DFT results

[GGA-PBEsol] BaMgAg2V2O8 (P-3) (remark: doubtful): electron effective mass m* = 0.91 m0
[PET-MAD-S 1.6+D3(BJ) (machine-learned potential)] 21R-SiC: V/N = 10.2 A^3/atom [observed: SiC (P3m1): volume = 10.34 Å³/atom (diffraction)]
[rev-vdW-DF2] TaSeS (R-3m): V/N = 20.7 A^3/atom
[r²SCAN] V5Ni (P63/mmc), +5.4% shear strain between [1-100] and [0001]: density of states within about 0.4 eV of the Fermi energy = 1.129 states/eV per atom, energy relative to the unstrained structure = 8.519 meV atom⁻¹, shear stress component = 3.890 GPa
[HSE] magnesium mercury zinc telluride MgHg2ZnTe4 (Pmm2), -2% uniaxial strain along [001]: calculated energy band gap = 1.16 eV
[rev-vdW-DF2] Hf3B2N (P-3m1): density of states within about 0.2 eV of the Fermi energy = 0.272 states/eV per atom
[GGA-PBEsol] barium aluminum copper sulfide BaAlCuS3 (Cmcm): enthalpy of formation = -1.22 eV per atom
[SCAN+rVV10] yttrium manganese platinum phosphide YMnPtP2 (I-4m2): density of states within about 0.2 eV of the Fermi energy = 0.403 states/eV per atom
[rVV10] C5H8Cl8V2O5 (P21/c): enthalpy of formation = -0.92 eV per atom
[r²SCAN+D3(BJ)] B3N2As (Fmm2): enthalpy of formation = -0.36 eV per atom
[r²SCAN] aluminum scandium nitride AlSc4N5 (R-3m): orientationally averaged effective hole mass (harmonic average) = 0.408 m0
[r²SCAN] YCrFeCoC (Pmmm): density of states within about 0.2 eV of the Fermi energy = 0.578 states/eV per atom, degree of spin polarisation around EF = -70.60 %, largest single-site spin moment (m_max) = 2.214 μB
[r²SCAN] intermetallic Nb2Re7 (P-3m1), on the lattice of V2Re7: mean nearest-neighbor separation = 2.620 Å, ⟨d⟩ from the Nb site to its 8 NNs = 2.645 Å
[GGA-PBEsol] intermetallic Nb3Ga4 (Immm): density of states within about 0.2 eV of the Fermi energy = 0.439 states/eV per atom
[GGA-PBEsol] intermetallic Fe2Pt2CoNi2 (C2/m): magnetization M = 1.34 Bohr magnetons per atom
[revTPSS] 4H-Ag (P63/mmc): V/N = 16.7 A^3/atom [observed: volume = 18.04 Å³/atom (diffraction)]
[mBEEF] Zn2GeSiAs4 (I-42m) (remark: doubtful: it includes the strain energy of another functional's geometry): enthalpy of formation = -0.20 eV per atom
[HSE06+D3] In3GaTeSe2S (P1): V/N = 29.7 A^3/atom
[r²SCAN] intermetallic ZrScRu (Pmmm): V/N = 19.2 A^3/atom
[HSE06+D3] C10H14MgN4O8 (P-1): length of lattice vector a = 5.254 Å, lattice parameter b = 7.277 Å, c-axis length = 9.517 Å, mass density = 1.665 g cm⁻³, mean nearest-neighbor separation = 1.140 Å, min. H–1NN distance = 0.972 Å
[GGA-PBEsol] Ge7S2SeTe4 (R3m), +1.6% biaxial strain in the (0001) plane: orientationally averaged effective hole mass (harmonic average) = 0.096 m0, energy relative to the unstrained structure = 3.842 meV atom⁻¹, average in-plane stress (tensile positive) = 1.660 GPa
[r²SCAN] barium tin fluoride BaSnF6 (Fm-3m), +1.6% biaxial strain in the (111) plane, other dimensions held: calculated minimum direct energy gap = 6.618 eV
[r²SCAN+SOC] gallium aluminum antimonide GaAlSb2 (P3m1): V/N = 29.1 A^3/atom
[rev-vdW-DF2] MoO3-II (P21/m), +1.5% shear strain between [100] and [010] (remark: doubtful): orientationally averaged effective hole mass (harmonic average) = 1.742 m0
[r²SCAN] TiPtGe (P21/m), on the lattice of VPtGe: B0 = 226 GPa
[MACE-MPA-0 (machine-learned potential)] CaGeTe2O8 (R-3m) (remark: without LO-TO splitting): highest Γ-point phonon frequency = 901 cm^-1
[HISS] MnB (Cmcm), -1.6% biaxial strain in the (010) plane: magnetization M = 1.32 Bohr magnetons per atom [observed: unstrained MnB (Cmcm): saturation moment per atom = 0.77 μB (10 K, vibrating-sample magnetometry)]
[SG4] TiNi6Bi (P4/mmm): density of states within about 0.2 eV of the Fermi energy = 0.531 states/eV per atom
[r²SCAN+SOC] CaPt6B2 (P6/mmm), at 4.5 GPa: calculated energy band gap = 0.00 eV
[DD-RSH-CAM] indium selenide InSe (P41212): calculated minimum direct energy gap = 2.514 eV, median photon energy of the optical transitions = 4.700 eV [observed: InSe (rhombohedral, R3m): smallest direct gap = 1.35 eV]
[TASK] tungsten gallium carbide W3GaC2 (P63/mmc), -0.8% biaxial strain in the (0001) plane: density of states within about 0.4 eV of the Fermi energy = 0.567 states/eV per atom
[GGA-PBEsol] DyCu2Ga2 (I4/mmm), on the lattice of DyCu2Si2 (remark: doubtful: the run may have ended in a false, metastable or unconverged electronic or spin state): density of states within about 0.2 eV of the Fermi energy = 2.071 states/eV per atom, degree of spin polarisation around EF = -74.46 %